Relaxed structures from a DFT study of interstitial Zn in BN (F-43m)

They can include metastable forms and reference structures, such as a clean host or a free molecule. Learned potentials proposed many of the starting structures, and made any amorphous part.

A periodic cell (B64N64Zn, charge -1, net moment 1 μB), relaxed in r2SCAN with forces of up to 0.28 eV/Å left:
129
Lattice="-7.2194 0 7.2194 0 7.2194 7.2194 -7.2194 7.2194 0" pbc="T T T"
B -1.793 1.816 0.039
B -3.59 3.619 0.036
B -5.398 5.424 0.049
B -7.212 7.229 0.039
B -1.814 0.023 1.833
B -3.592 1.817 1.839
B -7.22 9.038 1.836
B -5.372 3.639 1.855
B -5.429 7.22 1.857
N -2.664 2.694 2.739
N -4.285 4.457 2.658
N -6.508 6.404 2.662
N -8.174 8.16 2.716
B -5.401 1.831 3.642
B -3.498 3.57 3.647
B -9.048 5.429 3.65
B -4.7 5.393 3.617
B -10.828 7.235 3.642
B -7.302 7.3 3.619
B -9.016 9.037 3.643
B -5.434 9.043 3.628
B -7.197 10.834 3.64
B -6.103 5.581 3.839
N -6.45 8.268 4.402
N -4.501 2.741 4.534
N -4.003 6.26 4.463
N -9.936 8.144 4.547
N -8.114 9.948 4.547
N -6.536 4.426 4.639
N -2.598 4.463 4.56
N -8.188 6.341 4.561
Zn -5.388 7.111 5.331
B -5.442 3.635 5.444
B -7.214 9.044 5.421
B -5.398 10.828 5.45
B -7.213 1.817 5.451
B -9.036 3.611 5.463
B -10.826 5.422 5.455
B -7.311 5.391 5.527
B -3.44 5.402 5.474
B -12.623 7.233 5.452
B -9.041 7.24 5.46
B -10.824 9.046 5.453
B -3.582 9.043 5.476
B -8.97 10.816 5.456
B -7.194 12.641 5.454
N -4.5 4.535 6.322
N -8.112 8.129 6.346
N -6.294 9.934 6.349
N -6.311 2.713 6.357
N -8.181 4.496 6.385
N -9.934 6.331 6.361
N -2.643 6.327 6.383
N -11.725 8.137 6.352
N -9.91 9.936 6.351
N -8.086 11.735 6.361
N -6.452 6.184 6.485
N -4.384 8.233 6.452
B -9.006 9.032 7.248
B -10.826 10.84 7.241
B -7.222 3.615 7.262
B -9.017 5.421 7.258
B -5.437 5.41 7.261
B -10.821 7.236 7.262
B -7.215 7.201 7.264
B -3.584 7.256 7.263
B -12.63 9.035 7.257
B -5.367 9.038 7.257
B -7.189 10.832 7.261
B -9.003 12.644 7.26
N -9.881 4.52 8.13
N -4.506 6.328 8.146
N -11.723 9.934 8.148
N -9.927 11.74 8.146
N -8.138 13.544 8.135
N -8.109 2.713 8.153
N -6.301 4.493 8.17
N -11.713 6.319 8.171
N -8.114 6.33 8.165
N -13.528 8.132 8.157
N -9.909 8.137 8.15
N -6.294 8.133 8.151
N -2.685 8.134 8.169
N -8.106 9.938 8.154
N -4.496 9.958 8.175
N -6.297 11.752 8.176
B -10.712 5.428 9.003
B -8.968 7.239 9.033
B -5.4 7.231 9.048
B -7.269 12.653 9.029
B -8.993 3.613 9.053
B -7.197 5.42 9.052
B -10.825 9.025 9.055
B -7.188 9.044 9.052
B -12.63 10.835 9.055
B -9.035 10.833 9.051
B -10.831 12.648 9.05
N -9.813 6.344 9.895
N -13.521 9.951 9.931
N -8.087 4.515 9.952
N -6.299 6.327 9.956
N -11.712 8.11 9.968
N -8.085 8.145 9.952
N -4.503 8.141 9.958
N -9.927 9.93 9.954
N -6.296 9.963 9.971
N -11.724 11.739 9.956
N -8.155 11.733 9.95
N -9.934 13.55 9.954
B -10.647 7.26 10.832
B -8.963 5.415 10.853
B -7.193 7.236 10.859
B -9.004 9.041 10.862
B -10.83 10.831 10.866
B -7.28 10.804 10.877
B -12.62 12.642 10.861
N -8.089 6.328 11.764
N -6.3 8.141 11.765
N -9.858 8.166 11.764
N -11.723 9.929 11.765
N -8.145 9.911 11.764
N -13.518 11.74 11.765
N -9.934 11.736 11.767
N -11.724 13.549 11.767
B -8.99 7.236 12.674
N -8.1 8.135 13.574
N -9.905 9.948 13.573
N -11.722 11.741 13.577
N -13.518 13.547 13.578

A periodic cell (B140N140Zn), relaxed in r2SCAN with forces of up to 0.10 eV/Å left:
281
Lattice="0 -10.829 -7.2194 10.829 7.2194 0 7.2194 0 10.829" pbc="T T T"
B 10.823 -3.616 -7.207
N 0.884 -9.938 -6.291
N 2.665 -8.127 -6.277
N 9.933 -4.517 -6.306
B 3.596 -9.031 -5.4
B 1.796 -7.221 -5.401
B 5.406 -7.218 -5.423
B 7.222 -5.406 -5.407
B 9.032 -3.615 -5.41
B 10.832 -1.815 -5.402
N 2.702 -9.936 -4.501
N 0.904 -8.127 -4.502
N 4.506 -8.123 -4.511
N 2.707 -6.314 -4.509
N 6.307 -6.312 -4.517
N 4.509 -4.504 -4.513
N 8.121 -4.503 -4.507
N 6.32 -2.693 -4.506
N 9.942 -2.724 -4.505
B 1.808 -9.027 -3.605
B 3.609 -7.218 -3.611
B 7.202 -7.215 -3.622
B 1.812 -5.414 -3.61
B 5.408 -5.408 -3.615
B 9.016 -5.408 -3.611
B 3.609 -3.604 -3.612
B 7.217 -3.602 -3.607
B 10.837 -3.615 -3.607
B 9.062 -1.835 -3.605
B 10.85 -0.012 -3.605
N 2.71 -8.122 -2.705
N 6.306 -8.119 -2.713
N 4.509 -6.312 -2.709
N 8.092 -6.306 -2.725
N 2.71 -4.508 -2.707
N 6.306 -4.5 -2.711
N 9.917 -4.502 -2.714
N 4.509 -2.696 -2.707
N 8.121 -2.7 -2.705
N 11.741 -2.709 -2.709
N 6.32 -0.879 -2.721
N 9.961 -0.925 -2.7
N 8.226 0.838 -2.7
N 11.743 0.899 -2.704
B 3.611 -9.026 -1.804
B 5.407 -7.216 -1.809
B 8.974 -7.198 -1.827
B 3.609 -5.411 -1.805
B 7.2 -5.4 -1.812
B 10.807 -5.392 -1.813
B 1.806 -3.613 -1.803
B 5.408 -3.599 -1.807
B 9.016 -3.598 -1.805
B 12.636 -3.604 -1.812
B 3.596 -1.809 -1.802
B 7.22 -1.795 -1.799
B 10.846 -1.814 -1.802
B 5.391 0.014 -1.795
B 9.079 -0.033 -1.792
B 12.642 -0.003 -1.801
B 7.359 1.763 -1.779
B 10.847 1.799 -1.798
N 4.512 -8.121 -0.904
N 8.096 -8.115 -0.912
N 2.713 -6.317 -0.899
N 6.306 -6.308 -0.908
N 9.827 -6.261 -0.944
N 4.509 -4.505 -0.903
N 8.091 -4.484 -0.911
N 11.726 -4.481 -0.934
N 2.703 -2.709 -0.897
N 6.305 -2.69 -0.906
N 9.924 -2.699 -0.904
N 13.542 -2.709 -0.903
N 0.882 -0.921 -0.891
N 4.496 -0.898 -0.899
N 8.129 -0.903 -0.899
N 11.743 -0.907 -0.897
N 6.315 0.911 -0.919
N 9.954 0.893 -0.889
N 8.171 2.703 -0.875
N 11.74 2.705 -0.895
N 9.938 4.508 -0.893
B 5.412 -9.025 -0.003
B 3.613 -7.22 0.001
B 7.205 -7.208 -0.006
B 5.41 -5.407 -0.003
B 8.977 -5.373 -0.012
B 12.598 -5.393 -0.022
B 3.608 -3.609 0.003
B 7.204 -3.59 -0.004
B 10.82 -3.596 -0.005
B 14.439 -3.618 0.001
B 1.798 -1.814 0.011
B 5.405 -1.796 0.002
B 9.025 -1.801 0.003
B 12.641 -1.809 0.002
B 3.582 -0.012 0.026
B 7.217 0.002 -0.002
B 10.845 -0.004 0.009
B 5.371 1.785 0.022
B 9.05 1.802 0.021
B 12.641 1.802 0.005
B 7.245 3.636 0.027
B 10.837 3.605 0.011
B 9.036 5.416 0.012
N 11.567 -6.179 0.755
N 6.314 -8.12 0.897
N 4.514 -6.315 0.902
N 8.099 -6.297 0.895
N 2.711 -4.513 0.908
N 6.31 -4.5 0.897
N 9.885 -4.469 0.894
N 13.534 -4.516 0.902
N 4.508 -2.704 0.904
N 8.11 -2.69 0.899
N 11.733 -2.704 0.902
N 15.346 -2.71 0.899
N 2.697 -0.918 0.919
N 6.31 -0.897 0.901
N 9.932 -0.902 0.906
N 13.543 -0.904 0.905
N 4.497 0.869 0.935
N 8.123 0.902 0.903
N 11.743 0.9 0.912
N 6.305 2.708 0.899
N 9.944 2.703 0.919
N 8.153 4.515 0.936
N 11.735 4.505 0.913
B 7.212 -9.02 1.809
B 5.422 -7.219 1.796
B 8.99 -7.2 1.815
B 3.616 -5.413 1.805
B 7.219 -5.402 1.794
B 10.795 -5.384 1.777
B 5.414 -3.602 1.801
B 9.013 -3.589 1.797
B 12.636 -3.616 1.802
B 16.258 -3.601 1.807
B 3.607 -1.812 1.815
B 7.215 -1.796 1.799
B 10.833 -1.804 1.806
B 14.446 -1.811 1.8
B 1.8 -0.01 1.82
B 5.403 -0.009 1.815
B 9.025 -0.002 1.805
B 12.642 -0.003 1.808
B 7.208 1.807 1.796
B 10.838 1.802 1.815
B 9.034 3.612 1.819
B 12.638 3.605 1.814
B 10.833 5.409 1.815
N 6.325 -9.924 2.711
N 8.105 -8.118 2.717
N 6.333 -6.314 2.687
N 9.911 -6.312 2.704
N 4.52 -4.511 2.704
N 8.126 -4.502 2.697
N 11.733 -4.51 2.7
N 15.379 -4.485 2.711
N 6.32 -2.702 2.701
N 9.927 -2.699 2.706
N 13.544 -2.711 2.703
N 4.51 -0.913 2.716
N 8.12 -0.898 2.705
N 11.738 -0.899 2.712
N 15.353 -0.909 2.698
N 6.31 0.9 2.705
N 9.928 0.902 2.711
N 13.546 0.901 2.711
N 8.109 2.707 2.699
N 11.739 2.704 2.72
N 9.932 4.513 2.72
N 13.539 4.503 2.718
N 11.735 6.306 2.72
B 8.979 -9.032 3.648
B 7.226 -7.217 3.606
B 10.792 -7.243 3.635
B 5.457 -5.414 3.574
B 9.028 -5.41 3.603
B 12.662 -5.4 3.62
B 7.236 -3.604 3.593
B 10.834 -3.61 3.604
B 14.45 -3.606 3.612
B 5.417 -1.806 3.607
B 9.027 -1.801 3.604
B 12.643 -1.814 3.601
B 16.255 -1.809 3.607
B 3.609 -0.007 3.615
B 7.211 0.001 3.604
B 10.832 -0.001 3.614
B 14.463 -0.009 3.588
B 5.407 1.804 3.606
B 9.001 1.805 3.592
B 12.644 1.803 3.619
B 10.824 3.61 3.611
B 14.449 3.61 3.614
B 12.637 5.409 3.619
N 8.128 -6.315 4.509
N 11.728 -6.32 4.509
N 6.354 -4.508 4.484
N 9.93 -4.508 4.507
N 13.541 -4.483 4.537
N 4.525 -2.71 4.509
N 8.13 -2.702 4.504
N 11.735 -2.698 4.514
N 15.355 -2.711 4.512
N 6.315 -0.903 4.507
N 9.927 -0.896 4.512
N 13.555 -0.92 4.494
N 17.165 -0.912 4.507
N 4.51 0.899 4.512
N 8.107 0.902 4.503
N 11.741 0.916 4.534
N 15.415 0.891 4.452
N 9.883 2.712 4.485
N 13.549 2.69 4.53
N 11.726 4.511 4.52
N 13.54 6.309 4.517
B 14.576 1.795 5.326
B 7.243 -5.414 5.401
B 10.832 -5.414 5.408
B 5.471 -3.604 5.379
B 9.031 -3.608 5.406
B 12.638 -3.597 5.421
B 7.225 -1.802 5.406
B 10.83 -1.797 5.411
B 14.461 -1.822 5.409
B 5.413 -0.002 5.411
B 8.999 -0.005 5.403
B 12.675 -0.018 5.394
B 16.291 -0.017 5.397
B 7.203 1.806 5.406
B 10.744 1.812 5.376
B 12.62 3.614 5.428
B 14.444 5.407 5.416
N 13.808 0.767 6.177
N 8.133 -4.511 6.312
N 6.34 -2.702 6.307
N 9.927 -2.702 6.314
N 15.413 -0.958 6.309
N 8.114 -0.905 6.312
N 11.738 -0.877 6.33
N 6.311 0.902 6.313
N 9.879 0.898 6.308
N 17.181 0.89 6.306
N 15.448 2.71 6.253
N 11.514 2.807 6.287
N 13.542 4.491 6.325
N 15.346 6.313 6.315
B 13.364 1.687 7.104
B 7.231 -3.612 7.215
B 9.006 -1.819 7.217
B 12.636 -1.793 7.221
B 14.571 -0.086 7.214
B 7.213 0.001 7.216
B 10.74 -0.037 7.226
B 8.982 1.816 7.224
B 16.308 1.789 7.206
B 14.582 3.632 7.179
B 10.68 3.723 7.193
B 16.268 5.428 7.217
B 11.943 1.841 7.263
N 13.922 2.598 8.013
N 8.118 -2.716 8.122
N 6.329 -0.897 8.121
N 9.882 -0.928 8.127
N 8.102 0.901 8.124
N 9.851 2.73 8.139
N 17.169 2.701 8.122
N 15.394 4.534 8.121
N 11.507 0.871 8.226
B 7.216 -1.813 9.029
B 8.976 -0.019 9.044
Zn 12.644 3.544 8.958
B 16.272 3.61 9.033
B 10.676 1.781 9.137
B 14.469 5.438 9.051
N 9.826 0.863 9.983
N 13.672 4.628 10.042
N 11.563 2.562 10.062

A periodic cell (B64N64Zn), relaxed in HSE06 with forces of up to 0.23 eV/Å left:
129
Lattice="-7.2194 0 7.2194 0 7.2194 7.2194 -7.2194 7.2194 0" pbc="T T T"
B -1.789 1.816 0.037
B -5.397 5.426 0.045
B -7.207 7.229 0.035
B -1.817 0.021 1.835
B -3.588 1.812 1.839
B -5.363 3.619 1.835
B -7.215 9.043 1.838
B -5.414 7.233 1.854
N -4.253 4.416 2.618
N -2.655 2.688 2.737
N -6.508 6.412 2.71
N -8.175 8.162 2.714
B -5.398 1.827 3.644
B -3.485 3.554 3.646
B -4.669 5.332 3.558
B -10.829 7.237 3.647
B -7.335 7.326 3.627
B -9.016 9.039 3.646
B -5.435 9.049 3.626
B -7.198 10.839 3.643
B -9.053 5.431 3.652
B -6.097 5.455 3.701
N -4.105 6.239 4.448
N -6.455 8.258 4.403
N -4.499 2.742 4.535
N -9.932 8.145 4.55
N -8.116 9.951 4.549
N -6.527 4.48 4.646
N -2.607 4.474 4.557
N -8.177 6.346 4.565
Zn -5.381 7.165 5.382
B -7.222 9.05 5.427
B -7.207 1.814 5.45
B -9.037 3.615 5.461
B -5.423 3.632 5.456
B -10.828 5.427 5.457
B -3.463 5.392 5.473
B -12.62 7.234 5.453
B -9.042 7.245 5.465
B -10.82 9.044 5.457
B -3.576 9.051 5.475
B -8.973 10.823 5.458
B -5.4 10.832 5.452
B -7.193 12.642 5.455
B -7.343 5.404 5.551
N -4.5 4.532 6.329
N -8.115 8.133 6.35
N -6.307 2.719 6.354
N -8.18 4.494 6.385
N -9.932 6.333 6.362
N -2.654 6.328 6.37
N -11.723 8.139 6.355
N -9.91 9.939 6.352
N -6.295 9.936 6.351
N -8.088 11.738 6.362
N -6.455 6.185 6.474
N -4.37 8.244 6.463
B -10.806 3.62 7.25
B -10.821 10.838 7.248
B -7.216 3.616 7.265
B -9.016 5.425 7.258
B -5.436 5.407 7.268
B -10.82 7.239 7.263
B -7.222 7.208 7.27
B -3.578 7.255 7.271
B -12.624 9.036 7.259
B -9.007 9.035 7.252
B -5.367 9.043 7.262
B -7.192 10.833 7.261
B -9.006 12.643 7.256
N -9.871 4.518 8.122
N -4.508 6.33 8.149
N -9.925 11.741 8.148
N -8.133 13.547 8.14
N -8.102 2.711 8.151
N -6.302 4.498 8.173
N -11.714 6.318 8.175
N -8.115 6.332 8.168
N -13.526 8.129 8.161
N -9.909 8.137 8.154
N -6.295 8.135 8.153
N -2.68 8.133 8.17
N -11.721 9.935 8.151
N -8.106 9.94 8.157
N -4.491 9.951 8.167
N -6.294 11.756 8.18
B -10.699 5.427 8.988
B -8.971 7.24 9.041
B -9.037 10.83 9.05
B -7.284 12.645 9.025
B -8.984 3.612 9.051
B -7.198 5.424 9.058
B -5.401 7.233 9.052
B -10.821 9.029 9.055
B -7.192 9.043 9.053
B -12.627 10.838 9.058
B -10.831 12.647 9.053
N -9.823 6.34 9.909
N -13.522 9.954 9.936
N -8.088 4.517 9.954
N -6.298 6.329 9.958
N -11.715 8.114 9.968
N -8.087 8.146 9.955
N -4.502 8.141 9.96
N -9.925 9.93 9.957
N -6.294 9.966 9.974
N -11.723 11.741 9.958
N -8.154 11.735 9.953
N -9.933 13.551 9.957
B -10.675 7.256 10.827
B -8.958 5.418 10.856
B -7.192 7.236 10.86
B -9.006 9.037 10.862
B -10.831 10.833 10.865
B -7.29 10.802 10.867
B -12.62 12.644 10.864
N -8.087 6.33 11.765
N -6.298 8.141 11.766
N -9.87 8.154 11.764
N -11.725 9.931 11.767
N -8.136 9.918 11.767
N -13.517 11.741 11.766
N -9.934 11.739 11.769
N -11.724 13.55 11.768
B -8.988 7.234 12.672
N -8.098 8.135 13.573
N -9.899 9.95 13.57
N -11.72 11.742 13.577
N -13.517 13.548 13.577

A periodic cell (B64N64Zn), relaxed in DD-RSH-CAM with forces of up to 0.34 eV/Å left:
129
Lattice="-7.2194 0 7.2194 0 7.2194 7.2194 -7.2194 7.2194 0" pbc="T T T"
B -1.788 1.817 0.038
B -5.397 5.426 0.045
B -7.208 7.228 0.035
B -1.817 0.023 1.836
B -3.587 1.813 1.841
B -5.362 3.619 1.836
B -7.215 9.043 1.838
B -5.414 7.233 1.854
N -4.25 4.418 2.62
N -2.654 2.688 2.738
N -6.512 6.41 2.711
N -8.174 8.16 2.715
B -5.398 1.828 3.644
B -3.483 3.554 3.645
B -4.668 5.332 3.558
B -10.829 7.237 3.646
B -7.335 7.327 3.627
B -9.015 9.039 3.645
B -5.438 9.049 3.626
B -7.198 10.839 3.644
B -9.054 5.431 3.652
B -6.101 5.44 3.685
N -4.105 6.237 4.446
N -6.456 8.258 4.402
N -4.498 2.742 4.534
N -9.932 8.145 4.549
N -8.116 9.951 4.55
N -6.53 4.481 4.643
N -2.607 4.474 4.558
N -8.177 6.346 4.565
Zn -5.377 7.173 5.39
B -7.222 9.05 5.425
B -7.207 1.814 5.45
B -9.037 3.615 5.462
B -5.424 3.632 5.456
B -10.828 5.427 5.457
B -3.463 5.394 5.47
B -12.62 7.234 5.453
B -9.042 7.245 5.465
B -10.819 9.043 5.457
B -3.575 9.053 5.478
B -8.973 10.823 5.457
B -5.4 10.832 5.452
B -7.193 12.642 5.454
B -7.342 5.404 5.552
N -4.5 4.532 6.328
N -8.115 8.132 6.349
N -6.308 2.719 6.354
N -8.178 4.496 6.383
N -9.933 6.333 6.363
N -2.655 6.328 6.369
N -11.724 8.138 6.355
N -9.91 9.939 6.351
N -6.294 9.936 6.351
N -8.088 11.738 6.362
N -6.456 6.184 6.473
N -4.364 8.25 6.468
B -10.821 10.838 7.248
B -10.805 3.62 7.25
B -7.216 3.616 7.266
B -9.015 5.425 7.258
B -5.439 5.407 7.267
B -10.819 7.239 7.263
B -7.222 7.206 7.269
B -3.577 7.259 7.273
B -12.624 9.035 7.26
B -9.008 9.034 7.252
B -5.364 9.044 7.263
B -7.193 10.832 7.26
B -9.007 12.644 7.255
N -9.87 4.52 8.123
N -4.508 6.33 8.148
N -9.925 11.741 8.148
N -8.134 13.547 8.139
N -8.101 2.712 8.151
N -6.301 4.498 8.173
N -11.714 6.317 8.175
N -8.115 6.333 8.168
N -13.527 8.129 8.161
N -9.908 8.136 8.154
N -6.294 8.134 8.152
N -2.679 8.133 8.171
N -11.722 9.936 8.151
N -8.107 9.939 8.156
N -4.491 9.953 8.169
N -6.294 11.755 8.18
B -10.697 5.426 8.988
B -8.972 7.238 9.041
B -9.038 10.829 9.049
B -7.288 12.645 9.022
B -8.983 3.613 9.051
B -7.197 5.423 9.058
B -5.4 7.233 9.052
B -10.822 9.029 9.055
B -7.192 9.042 9.052
B -12.628 10.838 9.058
B -10.832 12.647 9.053
N -9.822 6.341 9.91
N -13.521 9.955 9.936
N -8.088 4.518 9.954
N -6.298 6.329 9.958
N -11.715 8.113 9.969
N -8.087 8.145 9.955
N -4.501 8.142 9.96
N -9.926 9.93 9.957
N -6.295 9.966 9.974
N -11.724 11.741 9.958
N -8.156 11.734 9.951
N -9.933 13.551 9.957
B -10.674 7.253 10.83
B -8.958 5.418 10.857
B -7.191 7.236 10.86
B -9.007 9.036 10.863
B -10.831 10.833 10.865
B -7.294 10.8 10.868
B -12.62 12.644 10.864
N -8.087 6.33 11.765
N -6.298 8.141 11.766
N -9.871 8.153 11.764
N -11.725 9.931 11.767
N -8.138 9.917 11.767
N -13.517 11.742 11.767
N -9.934 11.739 11.769
N -11.724 13.55 11.768
B -8.988 7.234 12.673
N -8.098 8.136 13.573
N -9.898 9.951 13.57
N -11.72 11.742 13.578
N -13.517 13.548 13.577

A periodic cell (B64N64Zn, charge -1, net moment 1 μB), relaxed in HSE06 with forces of up to 0.12 eV/Å left:
129
Lattice="-7.2194 0 7.2194 0 7.2194 7.2194 -7.2194 7.2194 0" pbc="T T T"
B -1.799 1.821 0.03
B -3.602 3.623 0.031
B -3.6 1.821 1.839
B -5.409 3.621 1.833
B -1.805 3.618 1.836
B -3.603 5.423 1.828
B -9.02 7.234 1.834
B -7.217 9.039 1.826
N -6.321 6.325 2.068
N -2.704 2.717 2.736
N -4.498 4.49 2.728
N -8.148 8.143 2.729
B -6.287 6.351 3.348
B -5.409 1.816 3.638
B -1.817 1.828 3.634
B -7.199 3.623 3.645
B -3.593 3.606 3.634
B -9.019 5.443 3.646
B -1.799 5.414 3.635
B -10.825 7.232 3.636
B -3.579 7.179 3.629
B -5.462 9.061 3.629
B -7.226 10.844 3.635
B -5.252 5.282 3.823
B -7.36 7.388 3.822
N -4.504 2.71 4.543
N -2.668 4.484 4.545
N -4.272 6.17 4.487
N -9.931 8.135 4.542
N -6.471 8.37 4.484
N -8.155 9.97 4.542
N -6.304 4.454 4.617
N -8.187 6.336 4.618
B -7.22 1.821 5.434
B -9.023 3.618 5.448
B -10.82 5.422 5.433
B -12.628 7.233 5.433
Zn -5.413 7.231 5.431
B -1.811 7.23 5.434
B -10.824 9.036 5.441
B -9.023 10.834 5.436
B -5.412 10.831 5.435
B -7.222 12.637 5.435
B -5.407 3.593 5.478
B -7.252 5.388 5.514
B -3.534 5.39 5.458
B -9.048 7.234 5.479
B -7.252 9.107 5.459
B -3.587 9.055 5.474
N -6.316 2.714 6.346
N -9.927 6.324 6.346
N -2.697 6.329 6.346
N -11.723 8.137 6.33
N -6.311 9.944 6.346
N -8.126 11.736 6.334
N -8.153 4.489 6.363
N -4.502 4.509 6.364
N -8.132 8.138 6.364
N -9.927 9.936 6.351
N -6.454 6.186 6.49
N -4.367 8.275 6.491
B -5.413 1.842 7.22
B -1.83 5.428 7.219
B -10.799 7.229 7.219
B -7.214 10.812 7.218
B -7.224 3.609 7.261
B -9.031 5.418 7.262
B -5.44 5.4 7.276
B -7.24 7.201 7.277
B -3.584 7.263 7.273
B -9.027 9.033 7.256
B -5.378 9.057 7.273
B -10.829 10.835 7.258
N -11.667 6.326 8.067
N -13.533 8.192 8.068
N -6.316 11.68 8.07
N -8.181 13.545 8.07
N -8.124 2.715 8.153
N -9.927 4.518 8.152
N -6.317 4.495 8.177
N -8.145 6.324 8.178
N -4.511 6.332 8.153
N -9.927 8.133 8.152
N -6.31 8.13 8.155
N -2.677 8.137 8.176
N -11.728 9.934 8.153
N -8.121 9.934 8.15
N -4.504 9.963 8.177
N -9.926 11.739 8.152
B -12.58 7.281 8.847
B -7.273 12.589 8.845
B -7.222 5.418 9.06
B -9.024 7.223 9.055
B -5.411 7.23 9.051
B -10.837 9.023 9.058
B -7.213 9.033 9.052
B -12.64 10.836 9.055
B -9.019 10.841 9.053
B -10.829 12.648 9.052
N -9.902 6.322 9.928
N -11.765 8.096 9.944
N -13.539 9.957 9.929
N -8.093 11.77 9.943
N -8.121 4.521 9.953
N -6.316 6.326 9.956
N -8.12 8.134 9.953
N -4.508 8.134 9.955
N -9.927 9.935 9.954
N -6.311 9.938 9.955
N -11.726 11.74 9.952
N -9.921 13.549 9.954
B -7.22 7.23 10.853
B -9.025 9.033 10.859
B -10.829 10.836 10.86
B -12.63 12.641 10.852
N -8.119 9.942 11.75
N -8.119 6.325 11.753
N -9.924 8.131 11.754
N -6.315 8.133 11.754
N -11.729 9.937 11.755
N -13.534 11.742 11.752
N -9.919 11.741 11.751
N -11.727 13.546 11.753
N -8.126 8.14 13.541
N -11.72 11.735 13.542
N -13.533 13.546 13.546
N -9.9 9.961 13.563
B -7.233 7.244 14.425
B -12.617 12.628 14.426

A periodic cell (B64N64Zn, charge -1, net moment 1 μB), relaxed in DD-RSH-CAM with forces of up to 0.10 eV/Å left:
129
Lattice="-7.2194 0 7.2194 0 7.2194 7.2194 -7.2194 7.2194 0" pbc="T T T"
B -1.799 1.821 0.032
B -3.6 3.622 0.032
B -3.6 1.822 1.84
B -5.408 3.62 1.835
B -1.804 3.617 1.836
B -3.601 5.423 1.829
B -9.021 7.232 1.835
B -7.217 9.039 1.83
N -6.322 6.323 2.064
N -2.705 2.717 2.736
N -4.498 4.491 2.728
N -8.15 8.143 2.728
B -6.288 6.352 3.342
B -5.408 1.817 3.637
B -1.816 1.83 3.635
B -7.197 3.622 3.646
B -3.592 3.605 3.634
B -9.019 5.443 3.646
B -1.797 5.413 3.635
B -10.824 7.234 3.639
B -3.577 7.176 3.63
B -5.465 9.063 3.63
B -7.228 10.843 3.635
B -5.25 5.285 3.821
B -7.356 7.391 3.821
N -4.505 2.71 4.542
N -2.67 4.485 4.544
N -4.27 6.168 4.486
N -9.931 8.137 4.542
N -6.473 8.373 4.484
N -8.157 9.973 4.545
N -6.303 4.455 4.616
N -8.187 6.337 4.616
B -7.218 1.821 5.434
B -9.022 3.62 5.449
B -10.819 5.422 5.435
B -12.628 7.232 5.434
Zn -5.414 7.229 5.428
B -1.81 7.231 5.435
B -10.824 9.036 5.441
B -9.025 10.836 5.436
B -5.41 10.831 5.435
B -7.221 12.639 5.434
B -5.408 3.594 5.478
B -7.252 5.39 5.517
B -3.534 5.39 5.458
B -9.047 7.233 5.479
B -7.25 9.107 5.458
B -3.586 9.055 5.476
N -6.316 2.714 6.346
N -9.927 6.326 6.346
N -2.697 6.329 6.345
N -11.724 8.136 6.328
N -6.312 9.945 6.345
N -8.125 11.735 6.331
N -8.152 4.489 6.363
N -4.503 4.507 6.364
N -8.135 8.139 6.364
N -9.926 9.933 6.351
N -6.455 6.185 6.494
N -4.367 8.275 6.491
B -5.414 1.84 7.219
B -1.829 5.429 7.217
B -10.801 7.227 7.22
B -7.212 10.812 7.218
B -7.223 3.61 7.263
B -9.031 5.417 7.262
B -5.44 5.401 7.277
B -7.241 7.201 7.277
B -3.585 7.264 7.274
B -9.026 9.033 7.259
B -5.377 9.056 7.273
B -10.827 10.834 7.258
N -11.67 6.326 8.069
N -13.534 8.192 8.068
N -9.926 11.74 8.149
N -6.317 11.68 8.069
N -8.181 13.543 8.068
N -8.122 2.714 8.152
N -9.927 4.518 8.152
N -6.316 4.495 8.178
N -8.146 6.325 8.177
N -4.511 6.331 8.156
N -9.929 8.131 8.152
N -6.311 8.13 8.154
N -2.678 8.136 8.176
N -11.73 9.932 8.151
N -8.121 9.936 8.151
N -4.505 9.964 8.176
B -12.581 7.28 8.847
B -7.273 12.589 8.842
B -7.222 5.419 9.061
B -9.023 7.222 9.055
B -5.411 7.231 9.051
B -10.838 9.023 9.058
B -7.214 9.032 9.052
B -12.637 10.837 9.055
B -9.021 10.84 9.053
B -10.828 12.646 9.053
N -9.901 6.322 9.928
N -11.767 8.094 9.945
N -13.539 9.961 9.928
N -8.093 11.768 9.942
N -8.121 4.52 9.952
N -6.315 6.326 9.954
N -8.119 8.132 9.954
N -4.507 8.134 9.954
N -9.928 9.933 9.955
N -6.313 9.938 9.954
N -11.729 11.742 9.954
N -9.923 13.549 9.954
B -7.218 7.229 10.855
B -9.024 9.032 10.859
B -10.829 10.836 10.859
B -12.632 12.642 10.856
N -8.121 6.325 11.752
N -9.923 8.131 11.755
N -6.314 8.134 11.753
N -11.729 9.938 11.754
N -8.119 9.941 11.751
N -13.536 11.739 11.752
N -9.92 11.741 11.75
N -11.727 13.546 11.753
N -8.126 8.142 13.542
N -11.719 11.734 13.542
N -13.534 13.546 13.547
N -9.9 9.96 13.561
B -7.234 7.244 14.424
B -12.616 12.626 14.425
